Q: What does RPBE give for LaAs (F-43m)?
A: The bulk modulus is 39 GPa.
Measurements on LaAs (Fm-3m) find a bulk modulus of 92 GPa.

Task: estimate the PBEsol result for CsCl-type TiZn (remark: doubtful).
Answer: bulk modulus 129 GPa

Task: estimate the PBEsol result for face-centered cubic Cu.
Answer: bulk modulus 162 GPa
In experiments on it, the bulk modulus is 137 GPa.

Task: estimate the MACE-MPA-0 (machine-learned potential) result for Pt7FeNi8 (Fmmm).
Answer: bulk modulus 222 GPa

Task: estimate the GFN1-xTB (tight binding) result for SnSi3C2Ge2 (Cmm2).
Answer: bulk modulus 121 GPa

Task: estimate the r2SCAN result for Al2AsSb (R3m).
Answer: bulk modulus 64 GPa

Task: estimate the PET-OMat-S (machine-learned potential) result for Co2PtNi5 (P4/mmm).
Answer: bulk modulus 185 GPa

Task: estimate the PET-OMAD-S (machine-learned potential) result for Ga7PAs5Sb (R3m).
Answer: bulk modulus 63 GPa

Q: What does PBEsol give for rutile SnO2?
A: The bulk modulus is 191 GPa.
In the lab, it shows a bulk modulus of 212.3 GPa (single crystal, 298 K, ultrasonic pulse superposition).

Q: What does EAM (force field) give for Ta4Ag (I4/mmm)?
A: The bulk modulus is 176 GPa.

Task: estimate the PBE result for SnC3 (P-4m2).
Answer: bulk modulus 197 GPa